Calculated properties

| Formula | Symmetry | Functional | Result | observed |
|---|---|---|---|---|
| TlAgNpCl6 | P-31c | r²SCAN+rVV10 | μ_Np 2.88 μ_B | - |
| La2YbRhO6 | P2_1/c | DFT (r2SCAN) | μ_Yb 0.86 μ_B; μ_Rh 0.05 μ_B | - |
| Tl2CrPaS4 | P2/m | DFT (r2SCAN) | μ_Cr 3.46 μ_B; μ_Pa 0.74 μ_B | - |
| Fe4CoGa2 | R-3m | DFT (r2SCAN) | μ_Co 1.51 μ_B; μ_Ga -0.09 μ_B | - |
| Tl3La2CeTe6 | C2/m | r²SCAN+rVV10 | μ_Ce 1.05 μ_B | - |
| CoRh3 | Imm2 | DFT (r2SCAN) | μ_Co 2.27 μ_B | - |
| MoFe2Pt | I-4m2 | DFT (r2SCAN) | μ_Mo -0.89 μ_B; μ_Pt -0.04 μ_B | - |
| FeCo4Pt | P6/mmm | DFT (r2SCAN) | μ_Fe 3.06 μ_B; μ_Co 2.01 μ_B; μ_Pt 0.33 μ_B | - |
| FeNi2Rh | I4/mmm | DFT (r2SCAN) | μ_Fe 3.23 μ_B; μ_Ni 0.86 μ_B; μ_Rh 0.86 μ_B | - |
| Y6In2Ga | P-62m | DFT (r2SCAN) | μ_In -0.08 μ_B; μ_Ga -0.09 μ_B | - |
| MnNi2Zn2 | C2/m | DFT (r2SCAN) | μ_Mn 3.62 μ_B; μ_Ni 0.36 μ_B; μ_Zn -0.03 μ_B | - |
| Tl2VF6 | C2/m | r²SCAN+U | μ_V 0.78 μ_B | - |
| Sr2PtGa | P2_1/m | DFT (r2SCAN) | μ_Pt 0.06 μ_B; μ_Ga 0.05 μ_B | - |
| Y2Fe3Ru | P6_3/mmc | DFT (r2SCAN) | μ_Y -0.40 μ_B; μ_Fe 2.78 μ_B; μ_Ru 0.63 μ_B | - |
| Ba2CaMnO6 | C2/c | r²SCAN+U | μ_Mn 2.45 μ_B | - |
| CeAs | Fm-3m | r²SCAN+rVV10 | μ_Ce 0.91 μ_B | ordered moment 0.8 μB (for Ce) |
| Fe2NiPt6 | Fmmm | DFT (r2SCAN) | μ_Fe 3.45 μ_B; μ_Ni 0.97 μ_B | - |
| BaCrCdH6 | P-6m2 | DFT (r2SCAN) | μ_Cr 1.90 μ_B | - |
| Cr2Rh3Ir3 | P-6m2 | DFT (r2SCAN) | μ_Rh -0.22 μ_B; μ_Ir -0.18 μ_B | - |
| Eu3US6 | R-3 | r²SCAN+rVV10 | μ_Eu 6.56 μ_B | - |
| Sc2Co3Cu | R-3m | DFT (r2SCAN) | μ_Sc -0.31 μ_B; μ_Co 1.60 μ_B | - |
| NiPt8Al2 | C2/m | DFT (r2SCAN) | μ_Ni 0.88 μ_B | - |
| NiPt6Cu5 | P2/m | DFT (r2SCAN) | μ_Ni 1.12 μ_B | - |
| ordered Ba0.8Sr0.2 | I4/m | DFT (r2SCAN) | μ_Ba 0.06 μ_B | - |
| YPu4O10 | I4/m | DFT (r2SCAN) | μ_Pu 3.51 μ_B | - |
| Ba4RhIr2O10 | Cmc2_1 | DFT (r2SCAN) | μ_Rh 0.07 μ_B | - |
| Na2Cu2MnTe4 | C2/m | DFT (r2SCAN) | μ_Cu -0.05 μ_B; μ_Mn 4.15 μ_B | - |
| RbTl2MoF6 | P2_1/c | r²SCAN+U | μ_Mo 1.76 μ_B | - |
| CeCr2Al20 | Fd-3m | DFT (r2SCAN) | μ_Ce -0.16 μ_B; μ_Cr 1.78 μ_B | - |
| EuSbO2Cl | Cmcm | DFT (r2SCAN) | μ_Eu 6.76 μ_B | - |
| Tl2TcBrCl6 | P1 | r²SCAN+rVV10 | μ_Tc 1.88 μ_B; μ_Br -0.20 μ_B | - |
| Ti5Ta4Nb2 | P-1 | DFT (r2SCAN) | μ_Nb -0.05 μ_B | - |